Calculated properties

Formula; Symmetry; experiment; Theory; Calculated energy gap [eV]
alpha-mercuric iodide; -; band gap 2.1 eV (tetragonal (red), single crystal); DD-RSH-CAM with spin-orbit coupling; 2.36
demicheleite-(Cl) (bismuth sulfochloride); -; band gap 1.89 eV (experimental value quoted from Springer Materials); evGW0; 2.94
LuMg₂SbO₆; R3, No. 146; -; G0W0 with spin-orbit coupling; 5.98
Li₃HgCd₂Sb₃; I4̄m2, No. 119; -; r²SCANh; 0.61